Calculated properties

compound & space group & system & functional & remark & theoretical bandgap energy [eV] & experimental value \\
\hline
YZn3 & Pm-3m & - & TM & - & 0.00 & - \\
WTa4 & No. 166 & uniaxial [11-20] strain of -1.5% & SOGGA & - & 0.00 & - \\
PbInNb & No. 63 & in the NbInSn lattice & r²SCAN & - & 0.00 & - \\
ZrVB4 & Immm & - & HSE06 & - & 0.00 & - \\
Ba5Ga & P4/mmm & - & HSE06 & - & 0.00 & - \\
NiNaCl3 & No. 148 & - & HSE06 & - & 4.42 & - \\
Zr2CN & No. 58 & - & HSEsol & - & 0.00 & - \\
SrBaF4 & No. 123 & - & N12-SX & - & 8.68 & - \\
ZnGa2Se4 & P-42m & - & PBEsol & - & 1.20 & ZnGa2Se4 (defective stannite, I-42m): band gap = 2.44 eV (single crystal, 0 K, temperature-dependent optical absorption) \\
Ni2Fe3Ta & No. 42 & - & PBEsol+SOC & - & 0.00 & - \\
AlMg2AgO4 & No. 121 & - & PBEsol & - & 1.05 & - \\
SrPbF6 & R-3 & - & MN12-SX & - & 5.17 & - \\
Cu3PtRh2 & No. 38 & - & HSE06 & - & 0.00 & - \\
RuMo2Ti2 & No. 139 & - & HSE06 & - & 0.00 & - \\
AlB3N4 & P-4m2 & +1.5% uniaxial strain along [110] & WC & - & 3.07 & - \\
Cd2Rb2F4BrCl & No. 107 & P = 1 GPa & PBE0 & - & 5.43 & - \\
Al2InP2As & No. 156 & - & mBJ & - & 1.42 & - \\
Rb2TeCl4I2 & I4/m & on the lattice of Cs2TeCl4I2 & DD-r2SCANH & - & 3.48 & - \\
PtLa2 & No. 140 & - & HSEsol & - & 0.00 & - \\
Pt5Cu4 & I4/mmm & - & HSE06 & - & 0.00 & - \\
AlInN2 & No. 25 & - & HSE06 & - & 2.00 & Al0.5In0.5N (alloy, wurtzite, P63mc): optical gap = 2.56 eV (film, sputtered on sapphire, degenerate n-type 10^20-10^21 cm-3, Burstein-Moss shifted) \\
Ge3Si7 & No. 160 & - & HSE06 & - & 1.05 & Si0.7Ge0.3 (alloy, amorphous): optical gap = 1.5 eV (film, hydrogenated (a-SiGe:H), Tauc plot) \\
AsGa3N4 & R3m & - & HSE06 & doubtful & 0.29 & - \\
ScLuO4 & No. 8 & - & HSE06 & - & 5.51 & - \\